DFT results

* Zn₂PI, 2D sheet, two layers, parallel, I over P: PBE+D3(BJ) (remark: doubtful) valence band maximum below the vacuum level 4.4 eV
* orthorhombic TaWMo₄ (space group Cmme), 2 + 2 superlattice: r²SCAN density of electronic states g(E) within roughly 0.4 eV on either side of the Fermi level 0.511 states/eV per atom
* BiSbTe₃, 2D sheet, two layers, parallel, Te over Te: r²SCAN (remark: doubtful) valence band maximum below the vacuum level 5.1 eV
* trigonal Ta₃Ti₃BSi₂ (space group P31m), 2 + 2 superlattice: GGA-PBE volumetric mass density 9.207 g/cc, average nearest-neighbor distance 2.521 Å, lattice parameter along the a axis 6.797 Å, unit-cell edge length c 6.792 Å, mean Ti–neighbor distance (2 nearest neighbors) 2.497 Å, mean Ta–neighbor distance (2 nearest neighbors) 2.540 Å
* trigonal AgGaO₂ (space group P3m1): LDA volume 13 Å³ per atom [expt.: AgGaO2 (Pna21): volume 13.59 Å³/atom (293 K, diffraction)]
* WSeTe, 2D sheet: r²SCAN (remark: doubtful) valence band maximum below the vacuum level 4.7 eV
* Ta2Nb4C3N3 (space group Pm), 1 + 1 superlattice: MACE-MPA-0 (machine-learned potential) VRH shear modulus G 115.3 GPa, Young's modulus (Voigt–Reuss–Hill average) 309.6 GPa
* InGaSeTe, 2D sheet, two layers, turned 180°, Se over Te: HSE06@PBE computed lowest direct bandgap 0.705 eV
* CsSnBrI2 perovskite (space group P4/mmm): GGA-PBEsol C44 4.86 GPa
* Ge2SSe (space group Pmc21): r²SCAN (remark: doubtful: it includes the strain energy of another functional's geometry) E_f -0.2 eV per atom
* Ruddlesden–Popper Li₂SrNb₂O₇ (space group I4/mmm): GGA-PBEsol lattice parameter along the a axis 3.947 Å, unit-cell edge length c 17.99 Å, volumetric mass density 4.731 g/cc, average nearest-neighbor distance 2.026 Å, mean Nb–neighbor distance (6 nearest neighbors) 1.980 Å [expt.: a = 3.958, c = 18.011 Å (diffraction)]
* trigonal H₂Cd₂O₂BrCl (space group P3m1), 3 + 3 superlattice: GGA-PBE (remark: doubtful: it includes the strain energy of another functional's geometry) E_f -1.0 eV per atom
* tetragonal HfScN₂ (space group P4/mmm), 3 + 3 superlattice: SevenNet-l3i5 (machine-learned potential) volume 12 Å³ per atom
* TiSSe, 2D sheet: PBE+D3(BJ) (remark: doubtful) E_vac − E_F 5.4 eV
* HgZnSeS (space group R3m), 1 + 1 superlattice: Stillinger-Weber (force field) volume 24 Å³ per atom
* orthorhombic ZnTiCSe (space group Pmm2): LDA volume 17 Å³ per atom
* Pt2NiPdSi4 (space group Pm), 2 + 2 superlattice: GGA-PBEsol (remark: doubtful: differences from other cells or methods may come from unequal k-meshes, smearings or other settings) density of electronic states g(E) within roughly 0.4 eV on either side of the Fermi level 0.279 states/eV per atom
* NbNBr, sheet, two layers, turned 180°, Br over N: LDA density of electronic states g(E) within roughly 0.2 eV on either side of the Fermi level 1.207 states/eV per atom
* TaS₂, 2D sheet, two layers, turned 180°, S over a hollow: LDA density of electronic states g(E) within roughly 0.2 eV on either side of the Fermi level 0.745 states/eV per atom
* CrPCl, sheet, two layers, turned 180°, P over Cl: vdW-DF-C09 magnetic moment per atom 0.7 μB per atom
* orthorhombic CoPtPdNi (space group Pmmm): GGA-PBE magnetic moment per atom 0.9 μB per atom
* orthorhombic PdPtGeSi (space group Pmn2₁), 2 + 2 superlattice: GGA-PBEsol E_f -0.6 eV per atom
* monoclinic NaLiMgGeO₄ (space group Cm), 1 + 1 superlattice: GW (G₀W₀@PBE) computed band gap 5.5 eV
* BaCaNCl (space group R3m): B3LYP computed band gap 3.2 eV